{"formula": "Ba7Fe6S14", "sg": "C2/c", "xc": "r2SCAN+rVV10", "V/N [Å3/atom]": 25.3, "experiment": "volume = 25.48 Å³/atom (diffraction)"}
{"formula": "Li2MnVP2O8", "sg": "P2_1/m", "xc": "r2SCAN+U", "V/N [Å3/atom]": 10.6}
{"formula": "Ti2ON2", "sg": "P1", "xc": "DFT-r2SCAN", "V/N [Å3/atom]": 10.5}
{"formula": "Y6C2AsS3", "sg": "C2/m", "xc": "DFT-r2SCAN", "V/N [Å3/atom]": 20.4}
{"formula": "AlMgYCa", "sg": "F-43m", "xc": "DFT-r2SCAN", "V/N [Å3/atom]": 26.2}
{"formula": "AgInGa2", "sg": "C2/m", "xc": "DFT-r2SCAN", "V/N [Å3/atom]": 20.3}
{"formula": "Au3Ag12Pd", "sg": "P4/mmm", "xc": "DFT-r2SCAN", "V/N [Å3/atom]": 17.1}
{"formula": "Bi4Ti4Hf", "sg": "I4/m", "xc": "DFT-r2SCAN", "V/N [Å3/atom]": 24.4}
{"formula": "C11H8AuCl2N", "sg": "Cc", "xc": "r2SCAN+rVV10", "V/N [Å3/atom]": 11.2, "experiment": "volume = 11.93 Å³/atom (293 K, diffraction)"}
{"formula": "RhTi6Se2", "sg": "P-62m", "xc": "DFT-r2SCAN", "V/N [Å3/atom]": 16.1}
{"formula": "NaMg2(SO3)2(OH)·H2O", "sg": "P-1", "xc": "r2SCAN+rVV10", "V/N [Å3/atom]": 10.8}
{"formula": "Li6NBr3", "sg": "Fm-3m", "xc": "DFT-r2SCAN", "V/N [Å3/atom]": 18.0, "experiment": "volume = 17.59 Å³/atom (diffraction)"}